[RPBE] zinc-blende FeN (F-43m): DOS within ~0.2 eV of EF = 0.590 states/eV per atom, average vF = 4.000 10⁵ m/s
[r2SCAN+rVV10] MnCo2Ni (Pmm2), (110) surface plane, film 8.2 angstroms in thickness: workfunction = 4.8 eV
[DFT (LDA)] Mo3InTe3 (P63/m), (0001) surface plane, film 6.8 angstroms in thickness: workfunction = 4.6 eV
[MACE-MPA-0 (machine-learned potential)] damiaoite (PtIn2), neutral antisite platinum on the indium sublattice, 24-atom supercell, In-rich conditions: defect formation enthalpy ΔHf = 2.4 eV
[r2SCAN+D3(BJ)] Ga2SeS (P3m1), nanosheet, N = 4 layers: cleaving energy = 0.3 J m⁻²
[DFT-PBE] GdPt3 (Pm-3m), (111) surface, 4.7 Å film: magnetic moment per atom = 1.8 μB per atom
[optB88-vdW] Pd2Te2SeS (P3m1): DOS within ~0.4 eV of EF = 0.470 states/eV per atom
[GFN1-xTB (tight binding)] NbW2MoS8 (Pmm2), neutral interstitial oxygen atom, 24-atom supercell: DOS within ~0.4 eV of EF = 0.334 states/eV per atom
[DFT (LDA)] Sr2CuO4 (I4/mmm), (001) surface plane, film 12.1 angstroms in thickness: surface formation energy = 0.7 J m⁻²
[DFT-PBE] Hf6Al2CN (C2/m), neutral aluminum vacancy, 30-atom cell, chemical potentials of the pure elements (remark: doubtful: it includes the strain energy of another functional's geometry): defect formation enthalpy ΔHf = 2.8 eV
[DFT-PBEsol] niobium diselenide (NbSe2), nanosheet, biaxially strained in-plane by +0.5%: DOS within ~0.4 eV of EF = 0.710 states/eV per atom
[MACE-MPA-0 (machine-learned potential)] C2Si (P3m1), (11-20) surface, 5.9 Å film: surface formation energy = 0.8 J m⁻²
[PBE+D4] Sb2SeTe2 (R3m), nanosheet, N = 2 layers (remark: doubtful): ionisation energy = 5.3 eV
[PBE+D3(BJ)] tin monoxide (SnO) (Pmn21), nanosheet, N = 2 layers (remark: doubtful): z_max − z_min of the atomic positions = 8.470 Å
[DFT-PBEsol] SrCaSi (Pnma): unit cell dimension a = 7.972 Å, unit-cell edge length b = 4.886 Å, unit-cell parameter c = 9.006 Å; vs lab value: a = 8.108, b = 4.944, c = 9.17 Å (single crystal, single-crystal X-ray diffraction, on the paper's own axes)
[DFT-PBE] B2 SiRu: DOS within ~0.4 eV of EF = 0.155 states/eV per atom